Computed values

Compound	Symmetry	Case	Functional	Remark	Average volume per atom [Å³/atom]	measured
ZrTaC2	P4/mmm	-	DFT-PBE	-	12	-
ZrGeSi4N8	Pm, No. 6	-	DFT-r2SCAN	-	12	-
indium gallium nitride (InGaN2)	P3m1, No. 156	-	GFN1-xTB (tight binding)	-	15	-
ScTi4TaGa8 intermetallic	C2/m, No. 12	uniaxial strain ∥ [001]: -2%	DFT-PBE	-	16	-
L12 ScPt3	Pm-3m	-	DFT-PBEsol	-	15	volume 15.50 Å³/atom (diffraction)
4H-Mn2SrBaO6	-	under biaxial strain of +2% in the (0001) plane	CHGNet 0.3.0 (machine-learned potential)	not the ground state	13	-
tantalum niobium vanadium oxide (TaNb2VO10)	Pm, No. 6	uniaxial strain ∥ [100]: -0.5%	CHGNet 0.3.0 (machine-learned potential)	-	14	-
Mg2AsTe2	P6_3/mmc, No. 194	pressurized to 1.5 GPa	TPSS	-	25	-